Within HSE06 hybrid DFT, K2Li2HfTe4 in C2/m, monoclinic (remark: doubtful) is found to have a harmonic average of the effective mass of holes over crystal directions of 0.411 m₀. Within DFT (PBEsol), AgIn5 in P4/mmm, tetragonal is found to have a bulk modulus B_0 of 50 GPa. Ca3P2O8 in Cmce, orthorhombic was studied in HSE06 hybrid DFT, where its calculated E_g^dir equals 5.894 eV. Sc2AsBi in P4/mmm, tetragonal was studied in HSE06 hybrid DFT, where its density of states within about 0.2 eV of the Fermi energy equals 0.081 states/eV per atom. Within HSE06 hybrid DFT, Ag2YAsO4 in P2/m, monoclinic is found to have a calculated E_gap of 0.8 eV. Nd2MnReSn2 in P-4m2, tetragonal (at 4.5 GPa) was studied in PBEsol+DMFT, where its largest screened d-shell local moment in the paramagnetic phase equals 3.081 μ_B and its largest instantaneous d-shell magnetic moment equals 3.329 μ_B. Within r2SCAN meta-GGA, Co2Pt7 in Fmmm is found to have a formation energy of -0.1 eV/atom. ordered In0.5Al0.5N in Pca21, orthorhombic was studied in r2SCAN meta-GGA (remark: doubtful), where its harmonic average of the effective mass of holes over crystal directions equals 0.693 m₀. Within LAK, Nb2WCo4Ni in Pmmm is found to have a density of states within about 0.2 eV of the Fermi energy of 0.752 states/eV per atom. NaLaIn2I6 in R3, rhombohedral (uniaxial [0001] strain of -1.5%) was studied in HSE06 hybrid DFT, where its calculated E_gap equals 3.4 eV. Within PET-OMAD-S (machine-learned potential), Ga6AlPSb6 in Imm2 (remark: without LO-TO splitting) is found to have a highest phonon wavenumber at q = 0 (without LO–TO splitting) of 353 cm-1. Within r2SCAN meta-GGA, LiBSe2 in I-42d, tetragonal is found to have a harmonic average of the effective mass of holes over crystal directions of 0.391 m₀. Sr3LaSe4 in Cmmm, orthorhombic was studied in HSE06 hybrid DFT, where its density of states within about 0.2 eV of the Fermi energy equals 0.237 states/eV per atom. Within DFT (PBEsol), PuRh2Si2 in I4/mmm (remark: not the ground state) is found to have a V/N of 16 A^3/atom. NbMo2Ni in R-3m, rhombohedral was studied in HSE06 hybrid DFT (remark: doubtful: it includes the strain energy of another functional's geometry), where its formation energy equals 0.4 eV/atom. Au2Ga in P63/mmc, hexagonal was studied in r2SCAN meta-GGA, where its V/N equals 17 A^3/atom. In experiments on Au2Ga (Cmc21), the volume is 16.81 Å³/atom (diffraction).